When MgGa2O4 (space group Imma) is calculated with GW (G₀W₀@r2SCAN), the theoretical E$_g$ is 5.5 eV.
When the (211) surface of MnFe3Co4 (space group Im-3m) is calculated with r2SCAN, the surface energy per unit area is 2.9 J m-2.
When TaAu$_2$CuTe$_4$ (space group P$\bar{4}$2m, no. 111) is calculated with r2SCAN, the shear modulus μ is 19 GPa and the elastic modulus is 47 GPa.
When ZnTi4N5 (space group I4/m) is calculated with r2SCAN, for the best-conducting or the mean polarisation, the lowest plasmon excitation energy (polarization-averaged or polarized along the best-conducting direction) is 2.14 eV.
We ran r2SCAN on GeSi8As7 (space group P2/m) and found that its shear modulus μ is 21 GPa and its elastic modulus is 52 GPa.
We ran r2SCAN+rVV10 on As$_4$S$_3$ (space group R3, no. 146) and found that its volume is 29 Å^3/atom. In the lab, As4S3 (Pnma) shows a volume of 26.08 Å³/atom (diffraction).
We ran r2SCAN+rVV10 on VKCl$_6$ (space group C2/c, no. 15) and found that its volume is 24 Å^3/atom.
When Cu2In3Sn (space group Pn-3m) is calculated with r2SCAN, from the Fermi surface, the ⟨ω$_p$⟩ is 7.32 eV.